We ran r2SCAN on ZnAlGaSe2S2 [P222] and found that its V/N is 22.2 Å³/atom. When CrB [Cmcm] is calculated with PBEsol, the V/N is 8.1 Å³/atom. Experiment gives it a volume of 8.50 Å³/atom (diffraction). When RuZr5 [C2/m] is calculated with r2SCAN, the V/N is 21.2 Å³/atom. When Ti4Rh8Ni3Pd [I4/mmm] is calculated with PET-OMat-S (machine-learned potential), the V/N is 13.7 Å³/atom. We ran rev-vdW-DF2 on La4Sn3PbO4 [I4mm] and found that its V/N is 23.4 Å³/atom. We ran PBEsol on Fe3Al2B2 [Cmmm] and found that its V/N is 9.6 Å³/atom. We ran PBEsol on Ni3In [Pm-3m] and found that its V/N is 12.5 Å³/atom. We ran PET-MAD-S 1.6+D3(BJ) (machine-learned potential) on CsNaLi4Bi2 [P3m1] and found that its V/N is 30.4 Å³/atom. When Al3PdIrNiZr3 [P-6] is calculated with LDA, the V/N is 16.3 Å³/atom. We ran r2SCAN on Mg2Ca6O [Fm-3m] and found that its V/N is 29.8 Å³/atom. When GeTe2 [C2/c] is calculated with r2SCAN, the V/N is 38.1 Å³/atom. We ran HSE06 on ZnCd4SeS4 [P1] and found that its V/N is 24.9 Å³/atom. When Cu3Pd [I4/mmm] is calculated with r2SCAN, the V/N is 12.4 Å³/atom. Experimentally, Cu3Pd (P4/mmm) has a volume of 12.50 Å³/atom (diffraction). When CuRh2Mo [I4/mmm] is calculated with HSE03, the V/N is 13.5 Å³/atom. We ran PBEsol on Pt3PdY6La4 [P1] and found that its V/N is 27.1 Å³/atom. We ran PBEsol on Zr3TiO8 [Immm] and found that its V/N is 12.1 Å³/atom. When MgAs2 [Cmce] is calculated with r2SCAN, the V/N is 21.6 Å³/atom. We ran PET-OMat-S (machine-learned potential) on HgAg2SiS4 [Pmn2_1] and found that its V/N is 23.0 Å³/atom. When Au4Ni5 [I4/mmm] is calculated with PBEsol, the V/N is 13.4 Å³/atom. When geikielite (MgTiO3) [R-3] is calculated with HSE06, the V/N is 10.2 Å³/atom. In experiments on MgTiO3 (R-3), the volume is 10.25 Å³/atom (diffraction). We ran PET-OMat-S (machine-learned potential) on HgCdTl4Si2Te8 [P-42m] and found that its V/N is 33.4 Å³/atom. When TaWN [P4/nmm] is calculated with r2SCAN+SOC, the V/N is 12.4 Å³/atom. When VCoO4 [C2/m] is calculated with PBEsol, the V/N is 10.4 Å³/atom. When Ir5Ti4Sc [P4/mmm] is calculated with PET-OMAD-S (machine-learned potential), the V/N is 14.9 Å³/atom.